Simulation summary

## Sr2Ga6O11 (#58)
PBE0 results
theoretical minimum direct band gap: 5.29 eV
theoretical fundamental gap including spin–orbit effects: 5.24 eV
ρ_calc: 5.21 g/cm3
energy above the convex hull of competing phases: 14 meV atom⁻¹

## half-Heusler lithium zinc arsenide (#216)
HSE06 results
theoretical minimum direct band gap: 1.59 eV
experiment: band gap 1.51 eV (300 K, optical absorption edge)

## CuGaSeS (#24)
HSE06 results
theoretical minimum direct band gap: 1.75 eV
theoretical fundamental gap including spin–orbit effects: 1.73 eV
ρ_calc: 4.95 g/cm3
energy above the convex hull of competing phases: 9 meV atom⁻¹
experiment: CuGaSeS (I-42d): optical gap 1.92 eV (absorption), band gap 2.08 eV (experimental value quoted from Samanta)

## Sc2SiI2 (#166)
HSE06 results
theoretical minimum direct band gap: 1.09 eV

## GeSiO3 (#148)
HSE06+D3 results
theoretical minimum direct band gap: 3.16 eV
ρ_calc: 4.01 g/cm3
energy above the convex hull of competing phases: 775 meV atom⁻¹

## Mg2Cd3TeS4 (#119)
r2SCAN+rVV10 results
theoretical minimum direct band gap: 1.47 eV

## Mg2GaSbN4 (#7)
HSE06 results
theoretical minimum direct band gap: 2.89 eV

## Ge(SeO3)2 (#14)
HSE06 results
theoretical minimum direct band gap: 5.86 eV
theoretical fundamental gap including spin–orbit effects: 5.82 eV
experiment: band gap 5.27 eV (powder, optical diffuse reflectance)

## CuPt2S4 (#10)
HSE06 results
theoretical minimum direct band gap: 1.35 eV

## NOBr (P21/c)
HSE06 results
theoretical minimum direct band gap: 2.34 eV

## SrAlO(BO3) (#66)
HSE06 results
theoretical minimum direct band gap: 6.29 eV
theoretical fundamental gap including spin–orbit effects: 6.29 eV

## Cu4(SO4)Te (#198)
r²SCAN results
theoretical minimum direct band gap: 0.81 eV

## YBiO4 (#14)
r2SCANh results
theoretical minimum direct band gap: 2.31 eV
theoretical fundamental gap including spin–orbit effects: 2.28 eV
ρ_calc: 7.54 g/cm3
energy above the convex hull of competing phases: -2 meV atom⁻¹

## MgZn4Te5 (#156)
HSEsol results
theoretical minimum direct band gap: 2.20 eV
theoretical fundamental gap including spin–orbit effects: 1.89 eV
ρ_calc: 5.30 g/cm3
energy above the convex hull of competing phases: 15 meV atom⁻¹

## C-type GaP3O9 (Cc)
HSE06 results
theoretical minimum direct band gap: 7.29 eV
theoretical fundamental gap including spin–orbit effects: 7.29 eV

## Pb2Bi2Se5 (#164)
HSE06+D3 results
theoretical minimum direct band gap: 0.71 eV
ρ_calc: 8.23 g/cm3
energy above the convex hull of competing phases: 3 meV atom⁻¹

## corundum-type indium oxide (#167)
HSE06 results
theoretical minimum direct band gap: 2.74 eV
experiment: In2O3 (cubic bixbyite, Ia-3): band gap 2.9 eV

## AgMoO2(AsO4) (#19)
HSE06 results
theoretical minimum direct band gap: 3.39 eV

## Al2GeSe (I-42d)
r2SCAN+rVV10 results
theoretical minimum direct band gap: 1.67 eV

## SmAg3Te3 (R-3)
HSE06 results
remark: 4f levels left out
theoretical minimum direct band gap: 1.77 eV
theoretical fundamental gap including spin–orbit effects: 1.45 eV

## lithium calcium germanate (#121)
HSE06 results
theoretical minimum direct band gap: 6.23 eV
theoretical fundamental gap including spin–orbit effects: 6.17 eV

## LiNb2O5 (#63)
HSE06 results
theoretical minimum direct band gap: 0.72 eV
ρ_calc: 4.54 g/cm3
energy above the convex hull of competing phases: 44 meV atom⁻¹

## KNaLaNbO5 (#129)
HSE06 results
theoretical minimum direct band gap: 5.15 eV
theoretical fundamental gap including spin–orbit effects: 5.08 eV
ρ_calc: 4.46 g/cm3
energy above the convex hull of competing phases: -26 meV atom⁻¹

## LaLu3S6 (P21/m)
r²SCAN results
theoretical minimum direct band gap: 1.31 eV